rock-salt SrO [Fm-3m] by optB88-vdW => GH 62.63 GPa, polycrystalline Young's modulus (Hill) 153.8 GPa, elastic constant C11 190.2 GPa, elastic constant C44 57.01 GPa, polycrystalline transverse sound velocity 3.553 km/s; vs experimental value: shear modulus = 58.7 GPa, Young's modulus = 143 GPa (cubic, 293 K, polycrystal average from single-crystal data), C11 = 173 GPa (NaCl type, single crystal, 298 K), C44 = 56 GPa (NaCl type, single crystal, 298 K), transverse speed of sound = 3.43 km/s (rock salt, single crystal, 300 K, Hill average from single-crystal constants, ultrasonic pulse)
InCu₂Ca [No. 166] by MACE-MPA-0 (machine-learned potential) => GH 17.88 GPa, polycrystalline Young's modulus (Hill) 45.54 GPa, elastic constant C11 101.2 GPa, elastic constant C12 56.47 GPa, elastic constant C13 16.69 GPa, elastic constant C33 22.52 GPa